Calculated properties

* tetragonal Ag2CdSiTe4 in #121, at the lattice parameters of Ag2CdGeTe4: WC (remark: doubtful: the gap is so narrow that the bands may be crossed or inverted) calculated band gap 0.1 eV
* L12 PtNi3: rSCAN volume 12 Å³ per atom
* trigonal ScAuS2 in #156: HSE volume 21 Å³ per atom
* orthorhombic MnNiO2 in #65, under an applied pressure of 4 GPa: MN15-L (remark: doubtful) net moment 1.6 μB per atom
* trigonal NaCaLaBr6 in #143: r²SCAN (remark: doubtful) hole mass (harmonic mean over directions) 2.581 m_e
* Zr2SiP3 in P-4m2: LDA density of states within about 0.2 eV of the Fermi level 0.266 states/eV per atom
* SnMo3S2Se6 in P3m1: r²SCAN+rVV10 density of states within about 0.4 eV of the Fermi level 0.168 states/eV per atom
* SrMgCuSi2 in I-4m2: HSE calculated band gap 0.0 eV
* monoclinic ordered ZnPbAs0.5PSb0.5 in #5: GGA-PBEsol elastic Debye temperature 224.1 K
* monoclinic ordered Ga0.5Al0.5As in #10: r²SCAN mean distance from the As site to its 4 nearest neighbours 2.469 Å
* Pd2InCu3 in P4/mmm: HISS volume 14 Å³ per atom
* orthorhombic ordered SrSe0.8Te0.2 in #71, +3.6% [001] uniaxial strain: optB88-vdW volume 33 Å³ per atom
* cubic InSnSb in #216: revTPSS energy of formation 0.2 eV per atom
* orthorhombic SrSe4 in #65: TM volume 28 Å³ per atom
* orthorhombic Mg2Pd2Zn in #71: optB88-vdW volume 18 Å³ per atom
* Fe3Ni3Zn2C2 in Fmmm: WC (remark: doubtful: it includes the strain energy of another functional's geometry) energy of mixing from Fe3ZnC and Ni3ZnC in the Pm-3m structure 6.813 meV/atom
* GeCu in P63/mmc: HSE calculated band gap 0.0 eV
* monoclinic ordered PbSi1.5Ge1.5 in #8: r²SCAN energy of formation 0.2 eV per atom
* hexagonal YScCS in #187: GGA-PBEsol volume 17 Å³ per atom
* monoclinic KNa2N9 in #12: evGW0@r²SCAN calculated band gap 7.6 eV
* rhombohedral KHS in #160: HSEsol calculated smallest direct gap 4.231 eV
* rhombohedral CsBrI2 in #166: TPSS energy of formation -0.9 eV per atom
* monoclinic GeSiN2O in #8: GGA-PBEsol volume 13 Å³ per atom
* hexagonal YTeH in #187, -3.6% [0001] uniaxial strain: r²SCAN lattice constant a 4.041 Å, lattice constant c 4.078 Å, density 6.264 g/cm³, mean distance to the nearest neighbour 2.588 Å, shortest distance from Y to its first shell of neighbours 2.333 Å, longest distance from Y to its first shell of neighbours 2.333 Å [experimental value: unstrained YTeH (P-6m2): a = 4.01 Å]